Crystal & Space group & Case & Theory & Remark & Result & measured \\
\hline
AlV$_{2}$W & P4$_{2}$/mmc, tetragonal & - & DFT-r2SCAN & - & formation energy per atom -0.2 eV atom⁻¹ & - \\
Au$_{6}$LaSi$_{2}$ & P4/mmm, tetragonal & +0.8% (001) biaxial strain & DFT-r2SCAN & - & cell parameter a 4.478 angstrom; lattice parameter c 8.445 angstrom; density ρ 13.50 g/cm³; mean NN distance 2.664 angstrom; shortest La–neighbor distance in the first coordination shell 3.250 angstrom; longest La bond length in the first coordination shell 3.388 angstrom & - \\
AgPd$_{2}$Zn & Fm$\bar{3}$m, cubic & - & AM05 & - & formation energy per atom -0.3 eV atom⁻¹ & - \\
O$_{5}$Sc$_{2}$Zn$_{2}$ & P$\bar{3}$m1, trigonal & - & rev-vdW-DF2 & without LO-TO splitting & highest optical phonon frequency at Γ 570 cm⁻¹ & - \\
K3SiH7 & P4/mbm & - & DFT-r2SCAN & - & V/N 14 Å3/atom & - \\
PSeSiTeY$_{4}$ & Imma, orthorhombic & ordered, space group C2/m, 100% unlike pairs & DFT (LDA) & doubtful: it includes the strain energy of another functional's geometry & energy relative to the P2/m ordering 71.58 meV per atom & - \\
Al2Te5 & C2/m & on the lattice of Tl2Te5 & DFT-PBEsol & - & mean NN distance 2.790 angstrom; mean Al-site bond distance (CN = 9) 3.495 angstrom & - \\
CaIrO$_{3}$ & P6$_{3}$22, hexagonal & - & r2SCAN+SOC & - & V/N 14 Å3/atom & CaIrO3 (Cmcm): volume = 11.31 Å³/atom (293 K, diffraction) \\
AuZn5 & P-62m & - & DFT-r2SCAN & - & density of states N(E) averaged over approximately E$_{F}$ ± 0.2 eV 0.156 states/eV per atom & - \\
Sn4GeTe5 & I4/mmm & -1.5% uniaxial strain along [001] & MS0 & - & E(ε) − E(0) 3.126 meV per atom; applied uniaxial stress (σ > 0 for tension) -2.146 GPa & - \\
In$_{2}$Pb$_{5}$ & R$\bar{3}$m, rhombohedral & - & DFT (LDA) & - & V/N 29 Å3/atom & - \\
Bi$_{3}$Sc$_{4}$Te & Cmmm, orthorhombic & - & PET-OMat-S (machine-learned potential) & - & shear modulus (VRH average) 28.47 GPa; Young's modulus (Voigt–Reuss–Hill average) 73.42 GPa; Voigt-Reuss-Hill Poisson ratio ν$_{VRH}$ 0.289; polycrystalline longitudinal elastic wave velocity v$_{l}$ 3.660 km s⁻¹; v$_{t}$ (polycrystal) 1.993 km s⁻¹; Debye characteristic temperature from elastic data 220.4 K & - \\
In3AlN2As2 & P3m1 & - & DFT-PBEsol & - & V/N 20 Å3/atom & - \\
Al$_{6}$CrZr & P4/mmm, tetragonal & - & DFT (LDA) & - & formation energy per atom -0.3 eV atom⁻¹ & - \\
BiCa$_{2}$HfO$_{6}$ & R3, rhombohedral & - & SevenNet-l3i5 (machine-learned potential) & - & V/N 14 Å3/atom & - \\
CoIr$_{7}$Ru$_{4}$ & C2, monoclinic & uniaxial [010] strain of -3.6%, laterally clamped & OFR2 & - & calculated bandgap energy 0.0 eV & - \\
Br$_{2}$La$_{2}$Si & R$\bar{3}$m, rhombohedral & - & rVV10 & - & V/N 34 Å3/atom & - \\
CrPdTe$_{4}$ & P2/m, monoclinic & - & r2SCAN+rVV10 & - & V/N 26 Å3/atom & - \\
F$_{8}$Na$_{3}$Ta & C2/c, monoclinic & - & B1WC & - & calculated lowest direct band-gap energy E$_{dir}$ 6.834 eV & - \\
Fe$_{2}$Se$_{3}$ & R$\bar{3}$, rhombohedral & spin-paired calculation & DFT-r2SCAN & - & density of states N(E) averaged over approximately E$_{F}$ ± 0.4 eV 0.969 states/eV per atom & - \\
HgMgS$_{2}$Se$_{2}$Zn$_{2}$ & Cm, monoclinic & - & DFT-HSE06 & - & formation energy per atom -0.9 eV atom⁻¹ & - \\
RuF2Cl2 & Cmmm & - & rVV10 & not the ground state; without LO-TO splitting & highest optical phonon frequency at Γ 610 cm⁻¹ & - \\
Cu2In3Bi & Fmm2 & - & DFT-HSE06 & - & bulk modulus B 61 GPa & - \\
Ge$_{2}$HfO$_{8}$Si & P$\bar{1}$, triclinic & ordered, space group P$\bar{1}$, 50% unlike pairs & DFT-HSE06 & - & V/N 10 Å3/atom & - \\